Simulation summary

| crystal | space group | case | functional | remark | result | experimental value |
|---|---|---|---|---|---|---|
| ordered Ge0.375Si0.625 | R3m | - | GFN1-xTB (tight binding) | - | calculated widest gap near the Fermi level 0.288 eV; calculated gap between filled and empty levels 0.288 eV | - |
| NbAs2 | C2/m | - | GGA-PBE | - | lattice constant a 9.431 Å; lattice constant b 3.409 Å; lattice constant c 7.861 Å | a = 9.356, b = 3.383, c = 7.797 Å (powder X-ray diffraction, on the paper's own axes) |
| HfZr3O8 | I-42m | Y substituting for Zr (site 1 of 2), 1 in 12 | r2SCAN+D3(BJ) | - | net spin moment of the cell 1 μB; largest spin moment on one atom 0.060 μB | - |
| ordered Si2.5Ge0.5N4 | I-4 | In at the Si position (In_Si) (site 2 of 2), dopant: In, 20% | PBE+D3(BJ) | - | net spin moment of the cell 0.999 μB; largest spin moment on one atom 0.116 μB | - |
| Ag2NiSn | Pmn21 | - | GGA-PBEsol | - | lattice constant a 4.557 Å; lattice constant b 4.826 Å; lattice constant c 5.862 Å; density 10.13 g/cm³; mean distance to the nearest neighbour 2.745 Å; shortest distance between two atoms 2.738 Å | - |
| CdTe (cadmium(II) telluride) | - | (110) film, slab thickness of about 14 Å | MS2 | - | electron affinity 3.85 eV | - |
| ordered Ta0.5Nb0.5Co2 | F-43m | Hf at the Ta position (Hf_Ta), on 1 of 4 sublattice sites | GGA-PBEsol | doubtful | net spin moment of the cell 3.768 μB; largest spin moment on one atom 0.254 μB | - |
| ordered Cs0.5Rb0.5I | R-3m | neutral vacant I site (Va_I), 28-atom supercell | GGA-PBE | - | mean outward shift of the defect site's first shell of neighbours 0.015 Å; largest shift of a host atom 0.028 Å | - |